Computed values

Crystal  Symmetry  System  Theory  Remark  Result  lab value
AgCuO  No. 67  -  GGA-PBE  -  calculated band gap 0.3 eV  -
Tm2Os3Co10  No. 127  -  GGA-PBE  -  lattice constant a 8.111 Å; lattice constant c 6.390 Å  -
Bi2Te2Se  No. 166  (0001) plane strained biaxially by -1.5%  DFT-LDA  doubtful: the gap is so narrow that the bands may be crossed or inverted  calculated smallest direct gap 0.115 eV  unstrained Bi2Te2Se (R-3m): band gap = 0.3 eV
CdCl2  -  two-dimensional structure  GGA-PBE  doubtful  hole mass (harmonic mean over directions) 1.232 m_e  -
PdAu7  No. 65  -1% strain applied along the [100] axis  GGA-PBEsol  -  volume 17 Å³/atom  -
InTe  -  two-dimensional structure  GGA-PBE  -  mean distance to the nearest neighbour 2.844 Å; height between the outermost atoms 5.586 Å; lattice constant a 4.362 Å; mean distance from the Te site to its 3 nearest neighbours 2.875 Å  -
Mg5In  No. 155  -  GGA-PBE  -  formation energy 0.0 eV/atom  -
ordered In0.75Ga0.25P0.75Sb0.25  No. 6  -  GGA-PBEsol  -  formation energy -0.1 eV/atom  -
PtNi3  Pmmm  +0.8% uniaxial strain along [010]  GGA-PBEsol  -  longest distance from Ni to its first shell of neighbours 2.683 Å; mean transverse strain -0.279 %  -
Hf2Zr2VN5  No. 166  -  PET-OMat-S (machine-learned potential)  -  volume 11 Å³/atom  -
TaW3  No. 223  (110) plane strained biaxially by -1%  GGA-PBEsol  -  density 18.67 g/cm³; mean distance to the nearest neighbour 2.606 Å; shortest distance from W to its first shell of neighbours 2.517 Å; longest distance from W to its first shell of neighbours 3.133 Å; strain normal to the (110) plane 1.055 %  -
Al2Se2Te  -  sheet  DFT-LDA  -  density of states within about 0.2 eV of the Fermi level 0.214 states/eV per atom  -
Ba2TiSnO6  No. 123  +3% strain applied along the [110] axis  PET-OMat-S (machine-learned potential)  -  energy relative to the unstrained cell 8.812 meV/atom; uniaxial stress, positive in tension 6.674 GPa  -
Rb2TaNbO6  Pmm2  at 20 GPa  r²SCAN  doubtful  hole mass (harmonic mean over directions) 1.344 m_e  -
HfZr3TiN5  Cm  +2.4% uniaxial strain along [001], other dimensions held  GGA-PBE  -  calculated band gap 0.0 eV  -
ordered Ge0.25Si0.75O2  No. 143  (0001) plane strained biaxially by -0.5%  r²SCAN  -  electron effective mass 0.60 m_e  -
ordered Cd0.5Zn0.5O  No. 160  (10-10) plane strained biaxially by +1.5%  GGA-PBE  -  volume 15 Å³/atom  -
FePd  No. 221  -  PW91  not the ground state  magnetic moment 1.7 μB/atom  Fe0.5Pd0.5 (alloy, Fm-3m): saturation moment per atom = 1.604 μB
Pb2FeCoO6  No. 225  under 8 GPa  DFT-LDA  -  volume 10 Å³/atom  -
RhCo3  No. 11  (100) plane strained biaxially by -4.5%  SevenNet-l3i5 (machine-learned potential)  -  volume 12 Å³/atom  -
WVSi4  No. 65  -  PET-OMAD-S (machine-learned potential)  -  volume 13 Å³/atom  -
GeSnS3Se  P3m1  -  PET-OMat-S+D3(BJ) (machine-learned potential)  -  formation energy -0.4 eV/atom  -
Ba3ZrSn2O9  No. 123  (001) plane strained biaxially by +1.2%  rigid-ion Morse (force field)  -  energy relative to the unstrained cell 4.141 meV/atom; mean in-plane stress, positive in tension 3.781 GPa  -
HgZnSn2O6  R3  +2.4% biaxial strain in the (0001) plane  GGA-PBE  -  strain normal to the (0001) plane -2.069 %  -